crystal  symmetry  system  experimental value  theory  remark  result
InSc2Al2N5  Imm2  -  -  SG4  doubtful  reciprocal of the direction-averaged inverse hole effective mass 1.093 m0
AgHg2InSe4  I-42m  -  -  r²SCAN  -  minimum optical phonon frequency ω_min at the Γ point (imaginary modes negative) 20.38 1/cm
Mg4SeTe3  Pm  -  -  r²SCANh  -  calculated lowest direct band-gap energy E_dir 3.185 eV
CrCo8  I4/mmm  -  -  optB88-vdW  doubtful: it includes the strain energy of another functional's geometry  ΔEf 0.0 eV/atom
open-framework Si (Si24)  Cmcm  -1% biaxial strain in the (010) plane  unstrained Si (Fd-3m): highest zone-centre phonon = 521 cm⁻¹ (at room temperature, by Raman spectroscopy)  LDA  without LO-TO splitting  top zone-centre optical mode 543 1/cm
Ta4Nb2C5N  Cm  -  -  r²SCAN  -  volume 11 Å³ per atom
Mg2AgGaTe4  I-42m  +4.5% uniaxial strain along [001], other dimensions held  -  PBEsol  -  minimum optical phonon frequency ω_min at the Γ point (imaginary modes negative) 42.74 1/cm
YWO4  Cmmm  -3% biaxial strain in the (001) plane, other dimensions held  -  PBEsol  -  calculated Eg 0.0 eV
Hg2SiGeTe2  Pm  -  -  optB86b-vdW  -  calculated Eg 0.0 eV
Sb3AsS2Se4  Cm  -  -  r²SCAN+D3(BJ)  -  ΔEf -0.2 eV/atom
hexagonal Sc3In  P6_3/mmc  -  -  PBEsol  doubtful  room-temperature resistivity 113 μΩ cm
W2CrSe4Te2  P3m1  -2.4% uniaxial strain along [0001]  -  rVV10  not the ground state; doubtful  calculated lowest direct band-gap energy E_dir 0.616 eV
Y5Si2O12  C2/m  -  -  PBEsol  -  volume 12 Å³ per atom
CuSnS3  R-3  -2.25% uniaxial strain along [0001], other dimensions held  -  rSCAN  -  electronic density of states near the Fermi level (within about 0.2 eV) 0.695 states/eV per atom
Ba2PtAgN  P4/mmm  -  -  PBEsol  -  basal-plane resistivity scaling figure of merit (ρ0λ) 27.60 10⁻¹⁶ Ω m²; out-of-plane (c-axis) ρλ product 14.68 10⁻¹⁶ Ω m²; ν (Hill average) 0.293; longitudinal wave speed cL in a polycrystal 3.622 km s⁻¹; isotropic aggregate VS 1.961 km s⁻¹; elastic Debye temperature θD 223.3 K
In2Sb2SeSTe4  P2/m  on the lattice of Bi2Sb2SeSTe4  -  HSE06+D3(BJ)  -  calculated Eg 0.0 eV
ScCu4Cd  F-43m  +1.2% biaxial strain in the (110) plane  -  PBEsol  -  volume 14 Å³ per atom
BaInSi2Ge  Imm2  -  -  HSEsol  -  electronic density of states near the Fermi level (within about 0.2 eV) 0.289 states/eV per atom
Mo3AsP2  P-6m2  -  -  PBEsol  -  volume 15 Å³ per atom
Ag2ThBr6  P-31m  -  -  rVV10  -  average electron effective mass 0.32 m0
Ag2GaBS4  I-4  -  -  PET-OMat-S (machine-learned potential)  -  G_Hill 21.32 GPa; VRH-averaged elastic modulus E 58.21 GPa; single-crystal elastic constant C11 100.9 GPa; single-crystal elastic constant C12 61.09 GPa; single-crystal elastic constant C13 60.80 GPa; single-crystal elastic constant C33 84.09 GPa
Ag2PtPd  P4/mmm  -  -  PBEsol  -  electronic density of states near the Fermi level (within about 0.2 eV) 0.568 states/eV per atom; average Fermi velocity 5.900 10⁵ m/s; G_Hill 48.96 GPa; VRH-averaged elastic modulus E 134.2 GPa; single-crystal elastic constant C11 281.1 GPa; single-crystal elastic constant C12 103.2 GPa
Rb2BeO2  I4/mmm  -  -  MACE-MPA-0 (machine-learned potential)  -  ΔEf -1.8 eV/atom
IrRhPt10  I4/mmm  +3% biaxial strain in the (001) plane, other dimensions held  -  PET-OMAD-S (machine-learned potential)  -  E(ε) − E(0) 45.08 meV atom⁻¹; ⟨σ∥⟩ (tension positive) 15.12 GPa
GaAl2P3  I-4m2  +2% biaxial strain in the (001) plane  -  PBEsol  -  E(ε) − E(0) 6.251 meV atom⁻¹; ⟨σ∥⟩ (tension positive) 2.451 GPa
CuHf2As3  P-4m2  -  -  PET-OMat-S (machine-learned potential)  -  single-crystal elastic constant C44 17.18 GPa; ν (Hill average) 0.364; longitudinal wave speed cL in a polycrystal 3.945 km s⁻¹; isotropic aggregate VS 1.824 km s⁻¹; elastic Debye temperature θD 232.0 K
MgZn5Te6  P3m1  -  -  r²SCAN  -  minimum optical phonon frequency ω_min at the Γ point (imaginary modes negative) 23.93 1/cm; average lattice thermal conductivity at 300 K 11.81 W/m·K; phonon thermal conductivity κph in the plane normal to c at 300 K 12.92 W/m·K; average lattice thermal conductivity of the isotopically pure crystal at 300 K 12.21 W/m·K
FeTaO4  I-4m2  -3.6% biaxial strain in the (001) plane, other dimensions held  -  PBEsol+DMFT  -  calculated Eg 1.0 eV
Ca2PdO4  Cmmm  -  -  PBEsol  doubtful  reciprocal of the direction-averaged inverse hole effective mass 1.837 m0
ordered AlP0.5As0.5  P-4m2  -  -  PBEsol  -  minimum optical phonon frequency ω_min at the Γ point (imaginary modes negative) 113.3 1/cm; average lattice thermal conductivity at 300 K 50.87 W/m·K; phonon thermal conductivity κph in the plane normal to c at 300 K 53.85 W/m·K; c-axis κ_lat at 300 K 44.91 W/m·K; average lattice thermal conductivity of the isotopically pure crystal at 300 K 50.87 W/m·K
Rb3AuI2  Immm  -  -  LAK  -  reciprocal of the direction-averaged inverse hole effective mass 3.712 m0
CsLiCdS2  P3m1  -  -  MS2  -  ΔEf -1.1 eV/atom